Calculated properties

* tetragonal Li2InI3 in P-4m2, tetragonal, at 4 GPa: DFT (PBEsol) volume 28.0 Å³ per atom
* L12-ordered Au3Cu, +1% biaxial strain in the (110) plane: DFT (r2SCAN) volume 16.2 Å³ per atom [measured: unstrained Au3Cu (Pm-3m): volume 15.58 Å³/atom (diffraction)]
* SrCaMgGa in F-43m: DFT (r2SCAN) volume 29.5 Å³ per atom
* tetragonal MgMnCo4Au2N2 in I4/mmm, tetragonal: hybrid DFT (HSE06) volume 12.4 Å³ per atom
* orthorhombic La2TaNb3Rh4 in C222, orthorhombic: SG4 volume 20.5 Å³ per atom
* GaAlNP in Cc: vdW-DF volume 16.1 Å³ per atom
* MnCo2Ge in Fm-3m: DFT (r2SCAN) volume 11.5 Å³ per atom
* rhombohedral CsTlO2 in R-3m, rhombohedral: DFT (r2SCAN) volume 18.3 Å³ per atom
* tetragonal Hf2Ge in I4/mcm, tetragonal, +1.5% uniaxial strain along [100]: MS0 volume 18.9 Å³ per atom
* orthorhombic HfMo2N2 in Immm, orthorhombic: DFT (r2SCAN) volume 12.0 Å³ per atom
* 8H-SiC in P63mc, at 6 GPa: DFT (PBEsol) volume 10.1 Å³ per atom [measured: SiC (8-layer polytype, P63mc) at ambient pressure: volume 10.34 Å³/atom (diffraction)]
* orthorhombic Fr2KTl3Cl6 in Amm2, orthorhombic: r2SCAN+rVV10 volume 36.0 Å³ per atom
* orthorhombic Al2Ga2SbAs3 in Pmm2, orthorhombic, +1.5% biaxial strain in the (001) plane: r2SCAN-L volume 24.8 Å³ per atom
* triclinic Pb4S7O in P1, triclinic: DFT (PBEsol) volume 24.2 Å³ per atom
* cubic Ta2MoIr in Fm-3m, cubic: rVV10 volume 16.8 Å³ per atom
* cubic K3TeH in Pm-3m, cubic: DFT-LDA volume 27.6 Å³ per atom
* monoclinic niobium monoboride in P2_1/m, monoclinic: SevenNet-l3i5 (machine-learned potential) volume 11.6 Å³ per atom [measured: NbB (Cmcm): volume 11.39 Å³/atom (diffraction)]
* cubic K2TiTeO6 in Fm-3m, cubic: DFT (r2SCAN) volume 11.9 Å³ per atom
* trigonal BaMg2P2O8 in P-3, trigonal: hybrid DFT (HSE06) volume 15.3 Å³ per atom
* orthorhombic BaSc2S2Se2 in Cccm, orthorhombic: MACE-MPA-0 (machine-learned potential) volume 30.7 Å³ per atom
* Ag2HgGeS2Te2 in C2: DFT (r2SCAN) volume 27.1 Å³ per atom
* tetragonal Co3InAl2 in P4/mmm, tetragonal: rSCAN volume 12.4 Å³ per atom
* NiAu5Sn6 in R-3: r2SCAN+rVV10 volume 21.5 Å³ per atom
* rhombohedral KSmSe2 in R-3m, rhombohedral, at 0.5 GPa: DFT (PBEsol) volume 29.1 Å³ per atom
* NiAlP in F-43m: AM05 volume 13.3 Å³ per atom
* monoclinic CsAuZnTeSe in C2/m, monoclinic: DFT (r2SCAN) volume 32.5 Å³ per atom
* tetragonal Y3Au2Ga in P4/mmm, tetragonal: DFT-LDA volume 21.6 Å³ per atom
* hexagonal La2NiCuGe2 in P-6m2, hexagonal: LAK volume 22.7 Å³ per atom
* BaAuGa2Si in I4mm: hybrid DFT (HSE06) volume 22.0 Å³ per atom
* trigonal Sn4Si3C in P3m1, trigonal: GAM volume 25.3 Å³ per atom
* Pb2In2O5 in P4/mmm: AM05 volume 15.8 Å³ per atom
* BaAlAs2O8 in P-3m1: r2SCAN+D4 volume 14.6 Å³ per atom